First-principles data

According to DFT (r2SCAN), tetragonal Pd$_3$Au in I4/mmm, no. 139 (at 8 GPa) has a lowest zone-center optical phonon frequency (negative if imaginary) of 133.1 cm⁻¹.

According to DFT (PBEsol), LaHfAs in P4/nmm has a lowest zone-center optical phonon frequency (negative if imaginary) of 85.72 cm⁻¹, an e-ph resistivity at 300 K (I ∥ ab) of 29.67 μΩ-cm, a phonon-limited resistivity along the c axis at 300 K of 52.81 μΩ-cm, a total EPC strength λ of 0.198 and a mean free path l$_e$ of conduction electrons at 300 K of 8.600 nm.

According to DFT (PBEsol), tetragonal Au$_2$Ca$_2$BiSb in P$\bar{4}$m2, no. 115 has a cell volume per atom of 26 Å^3/atom.

According to HISS+SOC, trigonal In$_3$AlSb$_4$ in P3m1, no. 156 has a cell volume per atom of 33 Å^3/atom.

According to HSE03, antiperovskite Mn$_4$N (at 3 GPa) has a calculated energy gap of 0.0 eV.

According to DFT (r2SCAN), tetragonal SrRh$_2$As$_2$ in I4/mmm, no. 139 (+1.2% uniaxial strain along [001]) has a near-Fermi-level density of states (DOS, window half-width ≈ 0.2 eV) of 0.588 states/eV per atom, a strain energy of 0.312 meV per atom and an axial stress under uniaxial loading (tensile positive) of 0.658 GPa.

According to DFT (PBEsol), TaCo in Pm-3m (remark: not the ground state) has a net magnetization of 0.8 μB per atom.

According to MS1, monoclinic SbPSSe$_2$ in Cm, no. 8 has an effective mass of electrons of 0.19 m_e.

According to DFT (PBEsol), tetragonal W$_2$Al in I4/mmm, no. 139 (remark: without LO-TO splitting) has a highest Γ-point phonon frequency of 347 cm⁻¹.

In experiments on Li2TiF6 (P42/mnm), the volume is 10.64 Å³/atom (diffraction). At the DFT (r2SCAN) level, Li2TiF6 in P-31m shows a cell volume per atom of 10 Å^3/atom.

At the MACE-MPA-0 (machine-learned potential) level, Mg3ScAg4 in P4/mmm shows a bulk elastic modulus of 59 GPa.

According to HISS+SOC, monoclinic Cs$_5$RbAu$_2$Br$_4$ in C2, no. 5 has a calculated energy gap of 3.7 eV.